Calculated properties

crystal  symmetry  case  theory  remark  bulk modulus [GPa]  measured
SrTi2SnO6  Fm-3m  -  SevenNet-0 (machine-learned potential)  -  168  -
Ga5PAs4  I-4  -  MACE-MPA-0 (machine-learned potential)  -  70  -
AuMnSb  I-4m2  -  SevenNet-0 (machine-learned potential)  doubtful  77  -
ZrGeO4  Cmmm  -  MACE-MPA-0 (machine-learned potential)  -  196  ZrGeO4 (I41/a): bulk modulus 238 GPa
W2MoTiSi5  Cm  -  PET-MAD-S 1.6 (machine-learned potential)  -  199  -
face-centered cubic Au  -  -  PBEsol  doubtful  177  bulk modulus 173 GPa
PtSe  Fm-3m  -  PBE  -  131  -
W  Im-3m  -  LDA  -  345  bulk modulus 323.2 GPa (300 K)
Fe3Co2Mn  Cmmm  -  PET-OMat-S (machine-learned potential)  -  193  -
Sn4ZnTe5  I4/mmm  -  MACE-MPA-0 (machine-learned potential)  -  37  -
RuCrCoSi  F-43m  -  PBEsol  -  261  -
fcc Pd  -  -  r2SCAN  -  189  bulk modulus 195 GPa
Cd2HgZnTe4  P3m1  P3m1 site ordering, fraction of unlike pairs = 30%  Stillinger-Weber (force field)  -  46  -
WRu2Co  P4/mmm  -  MACE-MPA-0 (machine-learned potential)  -  312  -
CsTlI2  P4/mmm  -  PBE  -  13  -
CaSrHf2O6  Pmm2  -  MACE-MPA-0 (machine-learned potential)  -  138  -
vacancy-ordered double perovskite Cs2SnCl6  -  -  PBE  -  8  -
K2TaSbO6  Fm-3m  -  PBE  -  169  -
Zr2Nb2CrC5  R-3m  -  PET-OMat-S (machine-learned potential)  -  245  -
CdZnSb4  F222  -  PBE  -  31  -
PtCuAl  P3m1  -  EAM (force field)  doubtful: it relaxed to a cell whose proportions differ from the given one's by over 8%  147  -
InGaS2  P-6m2  -  PET-OMat-S+D3(BJ) (machine-learned potential)  -  32  -
ZrTi2Cr2N5  R3m  -  PET-OMat-S (machine-learned potential)  -  235  -
Na2HCl  R-3m  -  LDA  -  27  -
Sr2RuNbO6  P4/mmm  -  SevenNet-0 (machine-learned potential)  -  158  -
TaWC  P3m1  -  PET-OMAD-S (machine-learned potential)  -  276  -
AgCuI2  P3m1  -  GFN1-xTB (tight binding)  -  47  -
BaSnPCl  R3m  -  PBEsol  -  25  -
AuBe  Pm-3m  -  PET-MAD-S 1.6 (machine-learned potential)  -  139  -
B2Al2N3P  Pmm2  -  PET-OMAD-S (machine-learned potential)  doubtful: the cell is unstable against strain in DFT  200  -
TiPtAl2  Pmn21  -  PET-OMat-S (machine-learned potential)  -  133  -
rock-salt NbC  Fm-3m  -  WC  -  321  bulk modulus 311 GPa (NaCl type)